When an atomically thin sheet of Tl2O (thallous oxide) in No. 166 (2 layers) is calculated with LDA (VWN), the directionally averaged hole effective mass (harmonic mean) is 0.252 m₀.
We ran rev-vdW-DF2 on a sheet of BN in Fmm2 (3 layers) and found that its directionally averaged hole effective mass (harmonic mean) is 0.695 m₀.
When an atomically thin sheet of ordered HfS0.75Se1.25 is calculated with PBE, the directionally averaged hole effective mass (harmonic mean) is 0.198 m₀.
We ran PBEsol on Al4Ga2InO12Sc in No. 1 and found that its directionally averaged hole effective mass (harmonic mean) is 4.410 m₀ and its alloy formation enthalpy from the Cm parent compounds InGaAl2O6 and ScGaAl2O6 is 2.541 meV per atom.
We ran PBEsol on AgAlSSe in No. 24 (remark: doubtful) and found that its directionally averaged hole effective mass (harmonic mean) is 0.520 m₀.
We ran PBEsol on Cu4ICl3 in P-43m and found that its directionally averaged hole effective mass (harmonic mean) is 0.595 m₀, its arithmetic mean of the Voigt and Reuss shear moduli is 12.65 GPa, its Young's modulus (Voigt–Reuss–Hill average) is 35.35 GPa, its ω_max(Γ) of the simulation cell is 232.7 cm-1, its alloy formation enthalpy from the F-43m parent compounds CuI and CuCl is 16.97 meV per atom and its VRH Poisson's ratio is 0.397.
When AlBr4Cl2Sc in No. 2 is calculated with PBE, the directionally averaged hole effective mass (harmonic mean) is 0.802 m₀ and the alloy formation enthalpy from the R-3 parent compounds ScAlCl6 and ScAlBr6 is 7.698 meV per atom.
We ran PBE+D4 on Ga2SSe2 in No. 1 and found that its directionally averaged hole effective mass (harmonic mean) is 0.369 m₀.
We ran r2SCAN+D4 on the cadmium zinc mercury sulfide Cd9Zn2HgS12 in No. 8 and found that its directionally averaged hole effective mass (harmonic mean) is 0.403 m₀.
When δ-GaSe in P63mc is calculated with PBE+D3(BJ), the directionally averaged hole effective mass (harmonic mean) is 0.209 m₀. Measurements on GaSe (P63mc) find a hole mass of 1.17 m_e (film, 3 layers, in the basal plane, room-temperature ARPES).
We ran optB88-vdW on YInGa3Al3N8 in Pm (remark: doubtful) and found that its directionally averaged hole effective mass (harmonic mean) is 1.157 m₀.
We ran PBEsol on ordered Cd0.75Zn0.25Se in No. 8 and found that its directionally averaged hole effective mass (harmonic mean) is 0.174 m₀, its arithmetic mean of the Voigt and Reuss shear moduli is 17.56 GPa, its Young's modulus (Voigt–Reuss–Hill average) is 47.45 GPa, its VRH Poisson's ratio is 0.351 and its polycrystalline longitudinal sound velocity is 3.703 km s⁻¹.
When BiGe2Sb3Te8 in No. 6 is calculated with r2SCAN+rVV10 (remark: doubtful: the gap is so narrow that the bands may be inverted), the directionally averaged hole effective mass (harmonic mean) is 0.305 m₀.
We ran PBE+D3(BJ) on ordered In0.4Ga0.2Al0.4As in No. 160 and found that its directionally averaged hole effective mass (harmonic mean) is 0.104 m₀.
We ran PBE+D3(BJ) on an atomically thin sheet of ordered BiSbSe0.5Te2.5 in No. 6 (2 layers) and found that its directionally averaged hole effective mass (harmonic mean) is 0.258 m₀.
When ordered GaP0.4As0.6 in No. 44 is calculated with LDA, the directionally averaged hole effective mass (harmonic mean) is 0.119 m₀.
When O4S3SeTh4 in No. 107 is calculated with r2SCAN+D3(BJ), the directionally averaged hole effective mass (harmonic mean) is 0.427 m₀.
We ran PBE on Al6As5P in No. 157 and found that its directionally averaged hole effective mass (harmonic mean) is 0.298 m₀, its arithmetic mean of the Voigt and Reuss shear moduli is 39.49 GPa, its Young's modulus (Voigt–Reuss–Hill average) is 99.69 GPa, its ω_max(Γ) of the simulation cell is 397.0 cm-1 and its alloy formation enthalpy from the P63mc parent compounds AlP and AlAs is 2.317 meV per atom.
We ran PBEsol on ordered Ga0.5Al0.5Sb0.25As0.75 in No. 42 and found that its directionally averaged hole effective mass (harmonic mean) is 0.130 m₀, its arithmetic mean of the Voigt and Reuss shear moduli is 37.62 GPa, its Young's modulus (Voigt–Reuss–Hill average) is 94.77 GPa, its ω_max(Γ) of the simulation cell is 357.4 cm-1 and its alloy formation enthalpy from the P-4m2 parent compounds GaAlSb2 and GaAlAs2 is 17.29 meV per atom.
We ran r2SCAN+rVV10 on antiperovskite BiCa3N and found that its directionally averaged hole effective mass (harmonic mean) is 0.157 m₀, its arithmetic mean of the Voigt and Reuss shear moduli is 54.07 GPa, its Young's modulus (Voigt–Reuss–Hill average) is 125.6 GPa, its elastic modulus C11 is 131.4 GPa, its elastic modulus C12 is 27.21 GPa and its elastic modulus C44 is 55.45 GPa.
We ran r2SCAN+D4 on an atomically thin sheet of BiTeI (bismuth telluride iodide) in No. 186 (1 layer) and found that its directionally averaged hole effective mass (harmonic mean) is 0.748 m₀.
When ordered AlP0.5As0.5 in No. 160 is calculated with PBEsol, the directionally averaged hole effective mass (harmonic mean) is 0.277 m₀, the arithmetic mean of the Voigt and Reuss shear moduli is 42.30 GPa, the Young's modulus (Voigt–Reuss–Hill average) is 107.7 GPa, the elastic modulus C11 is 143.9 GPa and the elastic modulus C12 is 51.39 GPa.
When Cd3Br4Cl2 in P-1 is calculated with rev-vdW-DF2 (remark: doubtful), the directionally averaged hole effective mass (harmonic mean) is 1.173 m₀.
We ran LDA on AuI (gold monoiodide) in No. 138 and found that its directionally averaged hole effective mass (harmonic mean) is 0.506 m₀.